monoclinic PdNiGe2(010) surface (space group P21/m), 7.0 Å thin film by LDA => density of states within about 0.2 eV of the Fermi level 0.477 states/eV per atom
Nb2AsP (space group Imm2), Ge substituting for As, 20% Ge by PBEsol (remark: doubtful) => density of states within about 0.4 eV of the Fermi level 0.345 states/eV per atom
trigonal Zn2SeS(11-20) surface (space group P3m1), 3.9 Å thin film by PBE0+D3(BJ)-ATM => calculated smallest direct gap 4.709 eV
RhO2 (space group P42/mnm) by SevenNet-l3i5 (machine-learned potential) => formation energy -0.76 eV/atom [observed: formation enthalpy -244.9 kJ/mol (powder, 298.15 K, solid-state EMF cell)]
cubic VZn3 (space group Pm-3m), Al substitutional on Zn, 1 out of 24 by LDA => density of states within about 0.4 eV of the Fermi level 0.451 states/eV per atom
Sc2GaAlN4 (space group R3m), neutral Sc-on-Ga antisite, 32-atom cell by LDA => calculated widest gap near the Fermi level 0.558 eV, calculated gap between filled and empty levels 0.558 eV
monoclinic Ge2SeTe (space group P21/m), free-standing 2D crystal, 1-layer by rev-vdW-DF2 => mean distance to the nearest neighbour 2.653 Å, height between the outermost atoms 8.774 Å, lattice constant a 4.086 Å, lattice constant b 4.288 Å
LaCu2 (space group P6/mmm), (10-11) surface, 7.9 Å film by AM05 => calculated band gap 0.00 eV
monoclinic Zn3Cd5S4Se2Te2 (space group Cm) by PBEsol => formation energy -0.55 eV/atom
orthorhombic HfVSi4(010) surface (space group Amm2), 5.4 Å thin film by PBE => density of states within about 0.2 eV of the Fermi level 0.738 states/eV per atom
tetragonal Fe5Co4Pd (space group P4/mmm) by AM05 (remark: doubtful: it includes the strain energy of another functional's geometry) => formation energy -0.01 eV/atom
ilmenite magnesium metastannate(11-20) surface, 7.9 Å thin film by r2SCAN+D3(BJ) => electron affinity 5.12 eV